First-principles data

PET-MAD-S 1.6 (machine-learned potential) predicts that wurtzite CdTe has a volume of 35.2 Å³/atom. When CdTe (F-43m) is measured, the volume is 34.01 Å³/atom (diffraction).
PBE gives a tetragonal Al4CuPt(1 0 0) slab in I422, No. 97 (t_film = 12.3 Å) a mean distance to the nearest neighbour of 2.537 Å, a distance between the film's outermost nuclei of 10.80 Å and a shortest distance between two atoms of 2.483 Å.
PET-OMAD-S (machine-learned potential) gives the (10-10) surface of TaNbN2 in P-3m1 (5.0 Å film) a surface energy of 1.98 J/m2.
PBEsol gives a monoclinic InTe(1 1 0) slab in C2/m, No. 12 (t_film = 8.3 Å) an electron affinity of 4.78 eV.
PBE predicts that Eu substituting for In in wurtzite InN in P63mc (25% Eu) has a lattice constant a of 3.647 Å, a lattice constant c of 5.888 Å, a mean distance from the doped site to its 4 nearest neighbours of 2.292 Å and a change in volume per atom of 5.339 %.
SevenNet-0 (machine-learned potential) gives the point defect V_Zr× in tetragonal ordered Hf0.25Zr0.5Ti0.25O2 in P-42m, No. 111 (24-atom cell, chemical potentials of the pure elements) a defect formation energy of 15.56 eV.
PBE predicts that the point defect Zn_Ga (site 2 of 6) in monoclinic Ga6As5Bi in Cm, No. 8 (1 of 18 replaced) has a substitution energy of 0.24 eV.
PBE gives a Cu2Sb-type Fe2As(1 0 0) slab (t_film = 7.3 Å) a surface energy of 1.30 J/m2.
HSE03 gives MgSnN2 in R3m a computed widest gap near the Fermi level of 0.667 eV and a computed gap between filled and empty levels of 0.667 eV. Experimentally, MgSnN2 (alloy, Fm-3m) has a band gap of 2.3 eV.
PET-OMat-S (machine-learned potential) predicts that a monoclinic GaIn5As6(0 1 0) slab in Cm, No. 8 (t_film = 6.5 Å) has a surface energy of 0.48 J/m2.
PBEsol predicts that rhombohedral Al5Ag2 in R-3m, No. 166 has a lattice constant a of 2.872 Å and a lattice constant c of 47.77 Å.
PBE+D3 predicts that the point defect P_Te (next to 3 Sb) in rhombohedral BiSbTe3 in R-3m, No. 166 (16.7% P doping) has a computed gap between filled and empty levels of 0.000 eV.
r²SCAN gives the point defect V_Ta× in trigonal Ta2ZrC3 in P-3m1, No. 164 (24-atom cell, chemical potentials of the pure elements) a defect formation energy of 5.62 eV.
PET-MAD-S 1.6+D3(BJ) (machine-learned potential) gives γ-CuI in F-43m a volume of 26.6 Å³/atom. In experiments on it, the volume is 29.08 Å³/atom (diffraction).
HSE06@PBE gives a nanosheet of 3R-MoSSe (3-layer) (remark: doubtful) an ionization energy of 5.93 eV.
PBE0@PBE gives an orthorhombic Sr3P4(0 1 0) slab in Fdd2, No. 43 (t_film = 12.9 Å) a computed smallest direct gap of 2.231 eV.
LDA predicts that a sheet of MoSTe in Cm (3 layers) (remark: doubtful) has an ionization energy of 5.59 eV.
PBE predicts that a monoclinic Ga2Ni3Sb2(1 1 0) slab in C2/m, No. 12 (t_film = 3.6 Å) has a work function of 4.39 eV.
PET-OMat-S (machine-learned potential) gives the point defect V_Co× (next to 3 Co, 6 Ge and 2 Ni) in trigonal Co2NiGe2 in P3m1, No. 156 (30-atom cell, chemical potentials of the pure elements) a defect formation energy of 0.62 eV.
PBE predicts that LaLuO3 in P3m1 (remark: doubtful) has a hole mass (harmonic mean over directions) of 1.143 m_e.
SevenNet-l3i5 (machine-learned potential) gives Pb substituting for Cu in CuGaTe2 in R-3m (1 in 7) a substitution energy of -0.12 eV.
PBE+D3(BJ) predicts that a trigonal AlGa2As2Sb(11-20) slab in P3m1, No. 156 (t_film = 4.2 Å) has an ionization energy of 5.20 eV.
PBE gives TaWN2 in P-6m2 a volume of 10.6 Å³/atom.
HSE06@PBE predicts that an α-quartz SiO2(0001) slab in P3_221, No. 154 (t_film = 5.4 Å) has an ionization energy of 9.65 eV. In experiments on SiO2 (amorphous), the ionisation energy is 9.4 eV.